DFT (PBE) gives Y2Sc3Ga2N7 in Imm2, no. 44 a density of 5.410 g/cm³, a mean distance to the nearest neighbour of 2.222 Å, a lattice constant a of 3.220 Å, a lattice constant b of 4.697 Å, a lattice constant c of 22.33 Å and a mean distance from the Ga site to its 6 nearest neighbours of 2.250 Å.

r2SCAN meta-GGA predicts that Sc2Al3B3N8 in Pm, no. 6 has a density of 3.445 g/cm³, a mean distance to the nearest neighbour of 1.720 Å, a lattice constant a of 5.440 Å, a lattice constant b of 3.007 Å, a lattice constant c of 9.292 Å and a β of the conventional cell of 90.06 °.

rev-vdW-DF2 predicts that MoWSe2Te2 in P3m1, no. 156 has a density of 8.364 g/cm³, a mean distance to the nearest neighbour of 2.614 Å, a lattice constant a of 3.418 Å, a lattice constant c of 13.59 Å and a mean distance from the Mo site to its 6 nearest neighbours of 2.638 Å.

DFT (PBE) gives FeSb2 in Pnnm, no. 58 a density of 8.037 g/cm³, a mean distance to the nearest neighbour of 2.575 Å, a lattice constant a of 5.757 Å, a lattice constant b of 6.505 Å, a lattice constant c of 3.303 Å and a mean distance from the Sb site to its 4 nearest neighbours of 2.671 Å. Experiment gives FeSb2 (Pnnm) a density of 8.16 g/cm³ (loellingite, 298 K) and a = 5.82, b = 6.52, c = 3.19 Å (marcasite, single crystal, on the paper's own axes).

DFT (PBEsol) gives Pb2Ge5Si5 in Pm, no. 6 a density of 5.268 g/cm³, a mean distance to the nearest neighbour of 2.436 Å, a lattice constant a of 7.038 Å, a lattice constant b of 4.092 Å, a lattice constant c of 10.05 Å and a β of the conventional cell of 90.13 °.

DFT (PBEsol) predicts that Ta3VO10 in P4mm, no. 99 has a density of 4.987 g/cm³, a mean distance to the nearest neighbour of 1.854 Å, a lattice constant a of 5.169 Å, a lattice constant c of 9.394 Å and a mean distance from the V site to its 5 nearest neighbours of 1.804 Å.

DFT (PBE) predicts that LaRhO3 in R-3c has a density of 7.624 g/cm³, a mean distance to the nearest neighbour of 2.124 Å, a lattice constant a of 5.795 Å, a lattice constant c of 13.02 Å and a mean distance from the Rh site to its 6 nearest neighbours of 2.067 Å. Experimentally, LaRhO3 (perovskite, Pnma) has a density of 7.866 g/cm³ (from unit-cell volume).

DFT (PBE) gives La2LuAl3O9 in Cmmm, no. 65 a density of 7.040 g/cm³, a mean distance to the nearest neighbour of 2.024 Å, a lattice constant a of 5.328 Å, a lattice constant b of 15.95 Å, a lattice constant c of 3.762 Å and a mean distance from the Lu site to its 12 nearest neighbours of 2.623 Å.

r2SCAN meta-GGA predicts that LiIrGa2 in Fm-3m (-1.5% biaxial strain in the (001) plane) has a density of 10.29 g/cm³, a mean distance to the nearest neighbour of 2.609 Å, a shortest distance from Ga to its first shell of neighbours of 2.609 Å, a longest distance from Ga to its first shell of neighbours of 2.609 Å and a strain normal to the (001) plane of 2.691 %.

DFT (PBEsol) gives GaNbCGe in P3m1, no. 156 a density of 6.451 g/cm³, a mean distance to the nearest neighbour of 2.156 Å, a lattice constant a of 3.184 Å, a lattice constant c of 14.49 Å and a mean distance from the Nb site to its first shell of neighbours of 2.533 Å.

DFT (PBE) gives Co3NiGeSi3 in R3 a density of 7.147 g/cm³, a mean distance to the nearest neighbour of 2.335 Å, a lattice constant a of 6.342 Å, a lattice constant c of 7.852 Å and a mean distance from the Ni site to its 13 nearest neighbours of 2.574 Å.

rev-vdW-DF2 gives GaB7N4As4 in Pmm2, no. 25 a density of 3.826 g/cm³, a mean distance to the nearest neighbour of 1.634 Å, a lattice constant a of 6.103 Å, a lattice constant b of 6.726 Å, a lattice constant c of 5.299 Å and a mean distance from the As site to its 3 nearest neighbours of 1.932 Å.

DFT-LDA gives rock-salt TiN in Fm-3m a density of 5.641 g/cm³, a mean distance to the nearest neighbour of 2.088 Å, a lattice constant a of 4.176 Å and a mean distance from the Ti site to its 6 nearest neighbours of 2.088 Å. In the lab, it shows a density of 5.4 g/cm³ (face-centred cubic, 298 K) and a = 4.241 Å (powder).

r2SCAN meta-GGA predicts that MgCu5S3Se3 in P3m1, no. 156 has a density of 4.782 g/cm³, a mean distance to the nearest neighbour of 2.283 Å, a lattice constant a of 3.787 Å, a lattice constant c of 18.88 Å and a mean distance from the Cu site to its 4 nearest neighbours of 2.317 Å.

PBE+D3(BJ) predicts that GeSSe in P3m1 has a density of 4.904 g/cm³, a mean distance to the nearest neighbour of 2.494 Å, a lattice constant a of 3.498 Å, a lattice constant c of 11.73 Å and a mean distance from the Ge site to its 6 nearest neighbours of 2.494 Å. In the lab, GeSSe (β) shows a density of 3.6 g/cm³ (after shock compression).

DFT (PBE) gives CdHgTe2 in P3m1, no. 156 a density of 6.490 g/cm³, a mean distance to the nearest neighbour of 2.865 Å, a lattice constant a of 4.679 Å, a lattice constant c of 7.670 Å and a mean distance from the Hg site to its 4 nearest neighbours of 2.875 Å.

DFT (PBE) gives Sc4In3N7 in R-3m, no. 166 (R-3m ordered phase, 29% dissimilar pairs) a density of 6.063 g/cm³, a mean distance to the nearest neighbour of 2.285 Å, a lattice constant a of 3.265 Å and a lattice constant c of 55.40 Å.

rev-vdW-DF2 predicts that HgZnSe2 in P-3m1, no. 164 has a density of 6.727 g/cm³, a mean distance to the nearest neighbour of 2.578 Å, a lattice constant a of 4.263 Å, a lattice constant c of 13.30 Å and a mean distance from the Se site to its 4 nearest neighbours of 2.653 Å.

DFT (PBEsol) gives Fe3Pb in Fm-3m, no. 225 a density of 11.33 g/cm³, a mean distance to the nearest neighbour of 2.613 Å, a lattice constant a of 6.034 Å and a mean distance from the Pb site to its 8 nearest neighbours of 2.613 Å.

DFT (PBEsol) gives InGa3O6 in R32, no. 155 a density of 6.640 g/cm³, a mean distance to the nearest neighbour of 1.979 Å, a lattice constant a of 5.146 Å and a lattice constant c of 27.48 Å.

DFT (PBE) gives PbSi3Ge4 in Pm, no. 6 a density of 4.934 g/cm³, a mean distance to the nearest neighbour of 2.468 Å, a lattice constant a of 7.122 Å, a lattice constant b of 4.082 Å, a lattice constant c of 7.146 Å and a β of the conventional cell of 109.5 °.

DFT-LDA gives Sr2HfRuO6 in P4/mcc, no. 124 a density of 7.397 g/cm³, a mean distance to the nearest neighbour of 2.096 Å, a lattice constant a of 5.588 Å and a lattice constant c of 7.919 Å.

DFT (PBE) gives HfTi2V2N5 in R3m, no. 160 a density of 7.649 g/cm³, a mean distance to the nearest neighbour of 2.120 Å, a lattice constant a of 3.023 Å, a lattice constant c of 36.71 Å and a mean distance from the V site to its 6 nearest neighbours of 2.096 Å.

DFT (PBEsol) predicts that rutile NbO2 has a density of 5.940 g/cm³, a mean distance to the nearest neighbour of 2.011 Å, a lattice constant a of 4.920 Å, a lattice constant c of 2.885 Å and a mean distance from the Nb site to its 6 nearest neighbours of 2.042 Å. In experiments on it, the density is 5.9 g/cm³ (rutile type) and a = 4.84 Å (rutile).

DFT (PBEsol) predicts that B1 HfN has a density of 14.12 g/cm³, a lattice constant a of 4.490 Å and a mean distance from the Hf site to its 6 nearest neighbours of 2.245 Å. Experiment gives it a density of 13.9 g/cm³ (cubic) and a = 4.51 Å (cubic, powder).

DFT (PBE) predicts that Sr2NbAgO6 in Fm-3m has a density of 5.660 g/cm³, a mean distance to the nearest neighbour of 2.174 Å, a lattice constant a of 8.213 Å and a mean distance from the Ag site to its 6 nearest neighbours of 2.136 Å.

rev-vdW-DF2 gives Cd4Se3Te in P4/mmm a density of 6.904 g/cm³, a mean distance to the nearest neighbour of 2.834 Å, a lattice constant a of 4.107 Å, a lattice constant c of 11.61 Å and a mean distance from the Cd site to its 6 nearest neighbours of 2.904 Å.

DFT (PBEsol) gives SiGe in R-3m a density of 3.930 g/cm³, a mean distance to the nearest neighbour of 2.373 Å, a lattice constant a of 3.920 Å, a lattice constant c of 19.18 Å and a mean distance from the Ge site to its 4 nearest neighbours of 2.413 Å.

r2SCAN meta-GGA gives rock-salt HgS in Fm-3m, no. 225 a density of 9.144 g/cm³, a mean distance to the nearest neighbour of 2.764 Å, a lattice constant a of 5.529 Å and a shortest distance from Hg to another atom of 2.764 Å. As measured, HgS (phase not stated) has a density of 8.1 g/cm³ (given as specific gravity).

DFT (PBEsol) predicts that LaHfCoAu in Amm2, no. 38 has a density of 11.74 g/cm³, a mean distance to the nearest neighbour of 2.568 Å, a lattice constant a of 4.471 Å, a lattice constant b of 3.643 Å, a lattice constant c of 9.959 Å and a mean distance from the Hf site to its 7 nearest neighbours of 2.865 Å.

DFT (PBE) predicts that MoCoSi4 in P4/mmm, no. 123 has a density of 5.193 g/cm³, a mean distance to the nearest neighbour of 2.362 Å, a lattice constant a of 3.546 Å, a lattice constant c of 6.795 Å and a mean distance from the Mo site to its 8 nearest neighbours of 2.607 Å.

DFT (PBE) gives L12 PtNi3 in Pm-3m, no. 221 a density of 12.63 g/cm³, a mean distance to the nearest neighbour of 2.584 Å, a lattice constant a of 3.654 Å and a mean distance from the Ni site to its 12 nearest neighbours of 2.584 Å. Measurements on PtNi3 (Pm-3m) find a = 3.65 Å (L1_2).